With DFT-PBEsol, we obtain for CuHg3 (P63/mmc) a mean atomic volume of 19 Å3/atom.

With SevenNet-l3i5 (machine-learned potential), we obtain for Co<sub>2</sub>Ni<sub>3</sub>Si<sub>10</sub> (Immm, #71) a mean atomic volume of 13 Å3/atom.

Calculations on Pb<sub>3</sub>Hg<sub>2</sub>Se<sub>5</sub> (C2/m, #12) with MACE-MPA-0 (machine-learned potential) yield a mean atomic volume of 28 Å3/atom.

With DFT-PBEsol, we obtain for LiCo<sub>3</sub>O<sub>6</sub> (C2/m, #12) (-2% biaxial strain in the (001) plane) a mean atomic volume of 9 Å3/atom.

With PET-MAD-S 1.6 (machine-learned potential), we obtain for Hf5SiN8 (I-4) (at 2 GPa) a mean atomic volume of 13 Å3/atom.

Calculations on HfTaN<sub>2</sub> (Amm2, #38) (+3% uniaxial strain along [001]) with DFT (r2SCAN) yield a mean atomic volume of 11 Å3/atom.

Calculations on In<sub>5</sub>P<sub>2</sub>As<sub>2</sub>Sb (R3m, #160) with SevenNet-0 (machine-learned potential) yield a mean atomic volume of 30 Å3/atom.

Calculations on Pb<sub>2</sub>HfTiO<sub>6</sub> (I4mm, #107) with DFT (LDA) yield a mean atomic volume of 13 Å3/atom.

With rev-vdW-DF2, we obtain for TaSnPtS<sub>6</sub> (P3m1, #156) (-3% uniaxial strain along [1-100]) a mean atomic volume of 20 Å3/atom.

Calculations on AgCu2AuSn2 (I4mm) (+1% biaxial strain in the (100) plane) with PET-MAD-S 1.6 (machine-learned potential) yield a mean atomic volume of 18 Å3/atom.

With PET-OMat-S+D3(BJ) (machine-learned potential), we obtain for AuAlTeSe (Pmm2, #25) a mean atomic volume of 24 Å3/atom.

Calculations on Ge3Si5 (Amm2) (+2% biaxial strain in the (100) plane) with DFT-PBE yield a mean atomic volume of 22 Å3/atom.

With GFN1-xTB (tight binding), we obtain for SnSiGe2 (R3m) (+2% biaxial strain in the (10-10) plane) a mean atomic volume of 26 Å3/atom.

With PBE+D3(BJ), we obtain for TiVS<sub>4</sub> (P-3m1, #164) (-1.6% biaxial strain in the (0001) plane) a mean atomic volume of 17 Å3/atom.

Calculations on Hf3WFe8 (P3m1) with DFT-PBE yield a mean atomic volume of 14 Å3/atom.

Calculations on Nb<sub>3</sub>WO<sub>8</sub> (Cmmm, #65) (-0.75% biaxial strain in the (100) plane) with DFT-PBEsol yield a mean atomic volume of 11 Å3/atom.

Calculations on Cu3Br2I (I4/mmm) with DFT-PBEsol yield a mean atomic volume of 20 Å3/atom.

With MACE-MPA-0 (machine-learned potential), we obtain for InAl<sub>3</sub>N<sub>4</sub> (C2/m, #12) (remark: doubtful: it relaxed to a cell whose proportions differ from the given one's by over 8%) a mean atomic volume of 12 Å3/atom.

Calculations on C<sub>2</sub>GeSi (C2/m, #12) with GFN1-xTB (tight binding) yield a mean atomic volume of 12 Å3/atom.

With LAK, we obtain for modified-fluorite ruthenium dioxide (at 3 GPa) a mean atomic volume of 10 Å3/atom. As measured, RuO2 (P42/mnm) at ambient pressure has a volume of 10.46 Å³/atom (diffraction).

Calculations on WAl2 (Fm-3m) with DFT-PBE yield a mean atomic volume of 19 Å3/atom.

With DFT-PBEsol, we obtain for Mn2IrCu (C2/m) a mean atomic volume of 12 Å3/atom.

Calculations on Co<sub>3</sub>GeSi<sub>2</sub> (Cmmm, #65) (-1% biaxial strain in the (010) plane) with DFT-PBEsol yield a mean atomic volume of 11 Å3/atom.

With SevenNet-0 (machine-learned potential), we obtain for In<sub>2</sub>GaAlO<sub>6</sub> (Cm, #8) a mean atomic volume of 12 Å3/atom.